| compound | symmetry | system | measured | method | remark | result |
|---|---|---|---|---|---|---|
| hcp Zn | P6$_3$/mmc, #194 | - | bulk modulus = 59.8 GPa (hcp, isothermal) | PBEsol | - | bulk modulus 85 GPa |
| Hg4Te3Se | P-43m | - | - | revTPSS | doubtful: it includes the strain energy of another functional's geometry | mixing enthalpy with respect to F-43m HgTe and F-43m HgSe 7.142 meV atom⁻¹ |
| BeTe | F-43m | - | - | PBE | - | reciprocal of the direction-averaged inverse hole effective mass 0.267 m0 |
| 3R-CaSi$_2$ | R-3m, #166 | +1.2% strain applied along the [1-100] axis | - | PBEsol | - | electron-phonon coupling constant λ 0.161; 300 K electron mean free path 13.55 nm |
| GaInN2 | R3m | - | - | PET-OMAD-S (machine-learned potential) | - | atomic volume 13.4 A^3/atom |
| Li$_2$CN$_2$ | I4/mmm, #139 | +5.4% [100]/[001] shear strain | - | LDA | - | E$_{strain}$ 0.499 meV atom⁻¹; shear stress τ 0.281 GPa |
| GaAl$_2$PN$_2$ | Cm, #8 | - | - | r2SCAN | - | m$_e$* 0.31 m0 |
| rock-salt ScN | Fm-3m | - | ScN (Fm-3m): highest zone-centre phonon = 340.7 cm⁻¹ (film, spectroscopic ellipsometry) | PBEsol | without LO-TO splitting | highest Γ-point phonon frequency 305 cm⁻¹ |
| VZrC2 | P-6m2 | on the lattice of VTaC2 | - | r2SCAN | - | N(E) within ~0.2 eV of E$_F$ 0.300 states/eV per atom; average electron speed at the Fermi level 4.643 10⁵ m/s |
| Al$_3$NP$_2$ | P3m1, #156 | (11-20) in-plane biaxial strain of -0.8% | - | PBEsol | - | atomic volume 16.7 A^3/atom |
| HgTe | F-43m | - | HgTe (zinc blende, F-43m): highest zone-centre phonon = 116 cm⁻¹ (film, 1.5 K, resonant Raman scattering) | PBEsol | without LO-TO splitting | highest Γ-point phonon frequency 110 cm⁻¹ |
| SrGaSnH | P3m1, #156 | (0001) in-plane biaxial strain of +1.6% | unstrained SrGaSnH (P3m1): a = 4.483, c = 5.191 Å (diffraction) | PBEsol | - | lattice parameter a 4.493 Å; length of lattice vector c 4.960 Å; density ρ 5.305 g cm⁻³; average distance from each atom to its closest neighbor 2.191 Å; shortest Ga–X distance (X in the first shell) 1.730 Å; maximum first-shell bond length around gallium 1.730 Å |
| YPtSb | F-43m | - | volume = 23.05 Å³/atom (diffraction) | PET-OMAD-S (machine-learned potential) | - | atomic volume 23.2 A^3/atom |
| InP | - | -0.5% strain applied along the [111] axis | unstrained InP (F-43m): volume = 25.03 Å³/atom (diffraction) | Vashishta (force field) | - | atomic volume 25.2 A^3/atom |
| RuPtAgTa | F-43m, #216 | - | - | r2SCAN | without LO-TO splitting | highest Γ-point phonon frequency 202 cm⁻¹ |
| rock-salt SrTe | Fm-3m | -3% uniaxial strain along [001], other dimensions held | - | PET-MAD-S 1.6+D3(BJ) (machine-learned potential) | - | E$_{strain}$ 10.20 meV atom⁻¹; uniaxial stress (tension positive) -3.186 GPa |
| In$_2$AlSb$_3$ | P3m1, #156 | - | - | PET-OMAD-S (machine-learned potential) | - | Hill-averaged shear modulus G$_H$ 24.07 GPa; VRH Young's modulus 61.41 GPa; elastic tensor component C$_{11}$ 81.66 GPa; elastic tensor component C$_{12}$ 28.90 GPa; elastic tensor component C$_{13}$ 25.33 GPa; elastic tensor component C$_{33}$ 88.75 GPa |
| ordered Mg$_{0.5}$Cd$_{0.5}$Te | R3m, #160 | - | - | PBEsol | - | elastic tensor component C$_{33}$ 61.29 GPa; elastic tensor component C$_{44}$ 11.03 GPa; Poisson's ratio ν$_H$ in the Hill approximation 0.352; v$_L$ (polycrystal) 3.411 km/s; transverse sound velocity v$_t$ of the polycrystalline aggregate 1.631 km/s; Debye temperature (elastic) 168.9 K |
| PbF$_2$ | Fm-3m, #225 | - | - | PBEsol | - | lowest zone-center optical phonon frequency (negative if imaginary) 109.2 cm⁻¹ |
| AlB2-type TiB2 | P6/mmm | at 3 GPa | - | PBEsol | - | N(E) within ~0.2 eV of E$_F$ 0.128 states/eV per atom; direction-averaged Drude plasma frequency 3.604 eV; Drude ħω_p (ab-plane component) 3.710 eV; c-axis Drude plasma frequency 3.382 eV; orientation-averaged ρλ product 22.91 10⁻¹⁶ Ω m²; resistivity–mean free path product in the basal plane 21.06 10⁻¹⁶ Ω m² |
| InGa$_2$PAs$_2$ | I-4m2, #119 | - | - | PET-OMat-S (machine-learned potential) | - | Hill-averaged shear modulus G$_H$ 33.68 GPa; VRH Young's modulus 85.02 GPa; elastic tensor component C$_{11}$ 109.9 GPa; elastic tensor component C$_{12}$ 23.34 GPa; elastic tensor component C$_{13}$ 44.52 GPa; elastic tensor component C$_{33}$ 91.64 GPa |
| ZrSiC2 | R3m | - | - | PET-MAD-S 1.6+D3(BJ) (machine-learned potential) | - | bulk modulus 159 GPa |
| TiSiC2 | P-4m2 | -3% biaxial strain in the (110) plane | - | PBEsol | - | strain perpendicular to the (110) plane 3.520 % |
| CuAu-ordered In$_{0.5}$Ga$_{0.5}$P | P-4m2, #115 | (001) in-plane biaxial strain of -2% | In0.5Ga0.5P (alloy, F-43m): electron mass = 0.092 m_e (film, optically detected cyclotron resonance) | PBE | - | m$_e$* 0.09 m0 |
| TaRhRu$_2$ | P4/mmm, #123 | - | - | LDA | - | atomic volume 14.1 A^3/atom |
| c-BAs | - | (001) in-plane biaxial strain of -1.2% | - | PBEsol | - | m$_e$* 0.29 m0 |
| KLiTe | P4/nmm, #129 | +2% strain applied along the [001] axis | - | PBEsol | - | E$_{strain}$ 0.674 meV atom⁻¹; uniaxial stress (tension positive) 0.454 GPa |
| KAg3Cl4 | Pm-3m | - | - | PBEsol | - | formation energy from the elements -0.74 eV/atom |
| hexagonal diamond Si | P6$_3$/mmc, #194 | +2.4% strain along [11-20], no Poisson relaxation | - | PBE | - | E$_{strain}$ 6.384 meV atom⁻¹; uniaxial stress (tension positive) 4.091 GPa |
| NaNGeO | R3m, #160 | - | - | LDA | - | lowest zone-center optical phonon frequency (negative if imaginary) 72.43 cm⁻¹ |
| hcp Ag | P6$_3$/mmc, #194 | 4.5 GPa | Ag (Fm-3m) at ambient pressure: plasma energy = 9.2 eV (Drude plasma energy), plasma energy = 9.12 eV (Drude model), plasma energy = 9.01 eV (from infrared optical properties) | LDA | - | N(E) within ~0.2 eV of E$_F$ 0.266 states/eV per atom; average electron speed at the Fermi level 13.72 10⁵ m/s; direction-averaged Drude plasma frequency 9.435 eV; Drude ħω_p (ab-plane component) 9.428 eV; c-axis Drude plasma frequency 9.450 eV; orientation-averaged ρλ product 7.836 10⁻¹⁶ Ω m² |
| AlB2-type HfB$_2$ | - | - | resistivity = 10 μΩ cm | PBEsol | doubtful | electrical resistivity at 300 K 4.7 μΩ·cm |